With r2SCAN, we obtain for Ga₂AlPSb₂ in P3m1, trigonal (-1% equibiaxial strain in (101̄0)) a calculated band gap of 0.00 eV. With r2SCAN, we obtain for BaIr in R3̄m, rhombohedral (at 4 GPa) (remark: doubtful) a net magnetic moment of 0.00 μB per atom. With PET-OMat-S (machine-learned potential), we obtain for ordered Ga₀.₇₅Al₀.₂₅Sb₀.₅As₀.₅ in Pm, monoclinic a longitudinal speed of sound in a polycrystal of 4.420 km/s, a transverse speed of sound in a polycrystal of 2.583 km/s and an elastic Debye temperature of 284.9 K. Calculations on InS in Pnnm, orthorhombic with RS-DDH yield a calculated band gap of 2.16 eV. Measurements on InS (Pnnm) find a band gap of 1.9 eV (single crystal, 300 K, optical measurements). With r²SCAN+D4, we obtain for AgHI₂ in I4/mcm, tetragonal a mean electron effective mass of 0.19 electron masses. With HSE06, we obtain for PbHgBe₂Te₄ in P3m1, trigonal a calculated band gap of 0.00 eV. Calculations on HfRhAs in F-43m (on the lattice of TiRhAs) with r2SCAN yield a mean distance to the nearest neighbour of 2.538 Å and a mean distance from the Hf site to its 4 nearest neighbours of 2.538 Å. Calculations on ordered Ga₀.₈Al₀.₂P₀.₈Sb₀.₂ in Imm2, orthorhombic (-3% equibiaxial strain in (001)) with B1WC yield a calculated smallest direct gap of 1.460 eV. With HSE06, we obtain for Mg2ZrRh4Ge in P4/mmm a density of states within about 0.2 eV of the Fermi level of 0.180 states/eV per atom, a shear modulus (Hill average) of 77.84 GPa, a Young's modulus (Hill average) of 203.4 GPa, an elastic constant C11 of 274.7 GPa, an elastic constant C12 of 112.7 GPa and an elastic constant C13 of 138.6 GPa. Calculations on LiAgB2Te4 in I-4 with HSE06 yield a calculated band gap of 2.07 eV. Calculations on Cu5In in C2/m with LDA (VWN) yield a density of states within about 0.2 eV of the Fermi level of 0.312 states/eV per atom. Calculations on MnPtNi4 in Cmmm with PBEsol yield a volume of 11.6 Å³ per atom. With r2SCAN, we obtain for Ti₂RuSi₂ in C2/m, monoclinic a lattice constant a of 6.335 Å, a lattice constant b of 7.632 Å, a lattice constant c of 3.776 Å, a density of 5.730 g/cm³, a mean distance to the nearest neighbour of 2.454 Å and a mean distance from Ru to its 4 nearest neighbours of 2.344 Å. Calculations on Ga₅AlP₄As₂ in P3m1, trigonal (uniaxial strain ∥ [112̄0]: +2%, transverse dimensions constant) with GFN1-xTB (tight binding) yield a lowest optical phonon at the zone centre (negative if imaginary) of 33.76 cm⁻¹. With HSE06, we obtain for Si₃C in P3m1, trigonal (at 3 GPa) a density of states within about 0.4 eV of the Fermi level of 0.132 states/eV per atom. With PBEsol+DMFT, we obtain for Sr2MnPbTe4 in P2/m (on the lattice of Sr2CaPbTe4) a largest lasting moment of a d shell in the paramagnet of 4.891 μB and a largest instantaneous moment of a d shell of 4.902 μB. With r²SCAN+D3(BJ), we obtain for MgTl2O2 in R-3m a volume of 16.6 Å³ per atom. Calculations on Ti4IrPt3Ge4 in P-43m with PET-OMAD-S (machine-learned potential) yield a bulk modulus of 152 GPa. Calculations on HfTaW₂Si₂ in Fmm2, orthorhombic with HSE06 yield a calculated band gap of 0.00 eV. With PET-OMat-S (machine-learned potential), we obtain for MgZn2S2Se in P3m1 (+1% biaxial strain in the (0001) plane) an energy relative to the unstrained cell of 1.615 meV/atom and a mean in-plane stress, positive in tension of 1.143 GPa. Calculations on MAX-phase Mo₂GaC (under uniaxial strain of -1% in the [11̄00] direction) with PBEsol yield a volume of 12.9 Å³ per atom. Calculations on SrMg2H6 in P-31m (-2.25% biaxial strain in the (11-20) plane) with vdW-DF-C09 yield an energy relative to the unstrained cell of 2.905 meV/atom and a mean in-plane stress, positive in tension of -1.637 GPa. With HSE06, we obtain for ordered CaCd₁.₅Zn₀.₅O₃ in C2, monoclinic a calculated smallest direct gap of 2.615 eV. With B3PW91, we obtain for B₃As₂Sb in P3m1, trigonal (-0.75% equibiaxial strain in (101̄0)) a calculated band gap of 1.77 eV. Calculations on KInO₂ in P3̄m1, trigonal with PBEsol yield a formation energy of -1.62 eV per atom. With r2SCAN, we obtain for ZrP2 in P6/mmm a lowest optical phonon at the zone centre (negative if imaginary) of 69.64 cm⁻¹. Calculations on BeHgGeTe₄ in I4̄, tetragonal with HSE06 (remark: without LO-TO splitting) yield a highest zone-center phonon frequency of 453 cm⁻¹. Calculations on Ba2Ni3S5 in Cmmm with optB88-vdW yield a density of states within about 0.2 eV of the Fermi level of 0.865 states/eV per atom, a spin polarisation near the Fermi level of -20.84 % and a largest spin moment on one atom of 0.387 μB. With LDA, we obtain for C40 CrSi2 in P6222 (-1.5% biaxial strain in the (0001) plane, other dimensions held) a calculated band gap of 0.36 eV. As measured, unstrained CrSi2 (P6222) has a band gap of 0.35 eV. Calculations on Mo₂N in R3̄m, rhombohedral with r2SCAN yield a resistivity times mean free path, ρλ (in the basal plane) of 9.572 10⁻¹⁶ Ω m² and a resistivity times mean free path, ρλ (along c) of 13.48 10⁻¹⁶ Ω m². With PBEsol, we obtain for TiNbRu₃Ga in Amm2, orthorhombic (under uniaxial strain of +1.5% in the [001] direction) a volume of 14.4 Å³ per atom. Calculations on Ag₂CuSn in P4/mmm, tetragonal (at the lattice parameters of Pd₂CuSn) with r²SCAN+SOC yield a density of states within about 0.2 eV of the Fermi level of 0.253 states/eV per atom and a mean Fermi velocity of 12.06 10⁵ m/s.